Simulation summary

Mn₂Fe₂B (space group #57) was studied in r²SCAN (remark: the magnetic order is undecided), where its largest atom-resolved magnetic moment equals 3.48 Bohr magnetons, its saturation magnetic polarisation Js equals 0.00 T, its Fermi-level spin polarization magnitude equals 0.0 % and its magnetic energy difference ΔE = E_other − EFM (lowest-energy other order) equals -13.4 meV per magnetic atom.

Within r²SCAN, CoSeS (space group P213) is found to have a formation energy from the elements of -0.38 eV per atom.

Within r²SCAN, Fe4Rh3Ir (space group Im-3m) is found to have a theoretical electronic band gap of 0.00 eV.

Ru₂SiTe₄ (space group #227) was studied in r²SCAN, where its crystal density equals 6.95 g cm⁻³, its signed distance to the hull of all other phases (positive above) equals 351 meV per atom, its E_coh per atom equals 3.79 eV per atom and its N(EF) equals 0.62 per eV per atom.

Cs₂CdTl₇ (space group #99) was studied in r²SCAN, where its formation energy from the elements equals -0.11 eV per atom.

Within r²SCAN, Li₃Sr₂CaAs₃ (space group #187) is found to have a volume per atom of 23.0 A^3/atom.

Within HSE, PbAu₂F₈ (space group #87) is found to have a theoretical min. direct gap of 4.01 eV, a crystal density of 6.20 g cm⁻³ and a signed distance to the hull of all other phases (positive above) of 38 meV per atom.

TlSnSbO₆ (space group #113) was studied in r²SCAN+rVV10, where its crystal density equals 7.93 g cm⁻³ and its E_coh per atom equals 4.34 eV per atom.

Ba₂NiRhO₆ (space group #225) was studied in GGA-PBE, where its total magnetic moment per atom equals 0.50 μB per atom.

NaCdPb (space group #62) was studied in r²SCAN, where its volume per atom equals 27.7 A^3/atom.

Within r²SCAN, Sc2FeCoC2 (space group P42/mcm) is found to have a crystal density of 4.77 g cm⁻³, a signed distance to the hull of all other phases (positive above) of 102 meV per atom, an E_coh per atom of 5.82 eV per atom and a N(EF) of 0.08 per eV per atom.

Within r²SCAN, NaVO₃ (sodium metavanadate) (space group #8) (spin polarisation off) is found to have a volume per atom of 12.3 A^3/atom. Experimentally, NaVO3 (Cc) has a volume of 13.74 Å³/atom (diffraction).

Rb2AgYCl6 (space group Fm-3m) was studied in r²SCAN+rVV10, where its formation energy from the elements equals -2.17 eV per atom.

SrFe2O4 (space group Cm) was studied in r²SCAN+U, where its volume per atom equals 16.4 A^3/atom. Experiment gives SrFe2O4 (P21/c) a volume of 14.32 Å³/atom (diffraction).

Within r²SCAN, Tl₅Mo₆Te₈ (space group #6) is found to have a volume per atom of 31.4 A^3/atom.

Within r²SCAN+D3, Br (bromine) (space group #223) is found to have a largest atom-resolved magnetic moment of 0.25 Bohr magnetons, a saturation magnetic polarisation Js of 0.12 T, a Fermi-level spin polarization magnitude of 75 % and a magnetic energy difference ΔE = E_other − EFM (lowest-energy other order) of 9 meV per magnetic atom.

Within r²SCAN+rVV10, Sc3PS2I2 (space group Immm) is found to have a formation energy from the elements of -1.80 eV per atom.

PaF₅ (protactinium pentafluoride) (space group #125) was studied in r²SCAN+rVV10, where its crystal density equals 7.64 g cm⁻³, its signed distance to the hull of all other phases (positive above) equals -191 meV per atom and its E_coh per atom equals 5.88 eV per atom. Experimentally, PaF5 (tetragonal, I-42d) has a density of 6.28 g/cm³.

Within a learned potential, on a structure that the potential relaxed and DFT didn't, Mn2IrGe2 (space group Pmma) is found to have a mean atomic volume of the structure optimised with a machine-learned potential and not with DFT of 15.13 A^3/atom, a formation energy from a machine-learning potential on its own relaxed structure without DFT relaxation of -0.200 eV per atom and a MLP-predicted formation energy with respect to competing phases for a structure relaxed by the MLP only, without DFT of 84 meV per atom.

Au₄I₃Cl (space group #35) was studied in r²SCAN+rVV10, where its frequency of the softest optical mode at the Brillouin-zone center equals 19 cm⁻¹ and its highest zone-centre phonon wavenumber with the longitudinal-optical (LO) correction equals 301 cm⁻¹.

Within HSE, Cs₄Au₂O (space group #12) is found to have a theoretical min. direct gap of 1.86 eV.

Be₂B₃ (space group #166) was studied in GGA-PBE, where its volume per atom equals 7.2 A^3/atom.

EuAl(BO₃)₂ (space group #148) was studied in r²SCAN, where its volume per atom equals 10.1 A^3/atom.

1T-Li₂MnO₂ was studied in r²SCAN, where its formation energy from the elements equals -1.93 eV per atom.

La₂NiSb₂ (space group #194) was studied in r²SCAN, where its G equals 34 GPa and its E-modulus equals 89 GPa.

MgAuAs (space group #186) was studied in r²SCAN, where its G equals 15 GPa and its E-modulus equals 42 GPa.

LiCuMnS₂ (space group #49) was studied in r²SCAN, where its largest atom-resolved magnetic moment equals 3.98 Bohr magnetons, its saturation magnetic polarisation Js equals 0.00 T and its magnetic energy difference ΔE = E_other − EFM (lowest-energy other order) equals -246 meV per magnetic atom.

Within GGA-PBE, NaHF₂ (sodium bifluoride) (space group #87) is found to have a bulk modulus B0 of 21 GPa.

Cs₂O (cesium oxide) (space group #14) (gap: HSE06, wavelength: 405, thickness: 500) was studied in r²SCAN+rVV10 with independent particles and HSE06's gap, at long wavelengths, where its long-wavelength refractive index (IPA) equals 2.02 and its IPA birefringence Δn(0) in the static limit equals 0.153.

Within r²SCAN, Li5ScS4 (space group R3m) is found to have a crystal density of 2.02 g cm⁻³, a signed distance to the hull of all other phases (positive above) of 60 meV per atom and an E_coh per atom of 4.03 eV per atom.

Within r²SCAN, Pm₂Zn₆Si₃ (space group #189) is found to have a volume per atom of 17.8 A^3/atom.

Within GGA-PBE, ThUB₈ (space group #65) is found to have a formation energy from the elements of -0.55 eV per atom.